Simulation summary

B3Al2Sb5 [I-4m2], (001) in-plane biaxial strain of +0.5% by CHGNet 0.3.0 (machine-learned potential) (remark: doubtful: it relaxed to a cell whose proportions differ from the given one's by over 8%) -> E_strained − E_unstrained 0.144 meV/atom, average in-plane stress (tensile positive) 0.228 GPa
Sn2CSi5 [Cmm2], -3% strain applied along the [100] axis by PET-OMAD-S (machine-learned potential) -> atomic volume 20.0 Å^3/atom
NbOCl3 [P-421m], +3.6% [100] uniaxial strain, lateral dimensions fixed by rev-vdW-DF2 (remark: doubtful) -> hole effective mass (harmonic mean over directions) 2.950 mₑ
HgZnCd4Te6 [Pm] by r²SCAN -> hole effective mass (harmonic mean over directions) 0.173 mₑ
B2 PdMn [Pm-3m] by MACE-MPA-0 (machine-learned potential) (remark: not the ground state) -> atomic volume 15.2 Å^3/atom [experimental value: volume = 15.63 Å³/atom (diffraction)]
Ni3PtMn3Fe [P-4m2] by r²SCAN -> net magnetization 1.99 Bohr magnetons per atom
Cu4CoNiSn2 [Amm2], +2.4% uniaxial strain along [001] by GGA-PBE -> near-Fermi-level density of states (DOS, window half-width ≈ 0.2 eV) 0.575 states/eV per atom, E_strained − E_unstrained 2.682 meV/atom, σ (uniaxial, tension positive) 2.725 GPa
HfSe2, sheet by GGA-PBEsol -> IP 5.46 eV
Zn2Cd2O3S [P4/mmm] by GGA-PBEsol (remark: doubtful) -> near-Fermi-level density of states (DOS, window half-width ≈ 0.2 eV) 0.109 states/eV per atom
Pb2HfNbS6 [Pmm2] by GGA-PBE -> theoretical E_gap 0.00 eV
GeMo3C3Sn [P3m1] by r²SCAN -> near-Fermi-level density of states (DOS, window half-width ≈ 0.2 eV) 0.495 states/eV per atom
SnPbCs4Se6 [Cm], (001) in-plane biaxial strain of +1% by LDA -> E_strained − E_unstrained 0.649 meV/atom, average in-plane stress (tensile positive) 0.273 GPa
ordered Si0.5Sn0.5 [R3m], (0001) in-plane biaxial strain of -1% by PET-OMat-S (machine-learned potential) -> E_strained − E_unstrained 2.166 meV/atom, average in-plane stress (tensile positive) -1.280 GPa
ScGe2SbS5 [P3m1] by PBE0 -> theoretical E_gap 1.79 eV
La2S2Te [P-3m1], lattice fixed to that of Nd2S2Te by r²SCAN (remark: without LO-TO splitting) -> highest optical phonon frequency at Γ 276 cm-1
NbLi4O4 [I4/m], (001) in-plane biaxial strain of +1.5% by GGA-PBEsol -> E_strained − E_unstrained 2.005 meV/atom, average in-plane stress (tensile positive) 2.122 GPa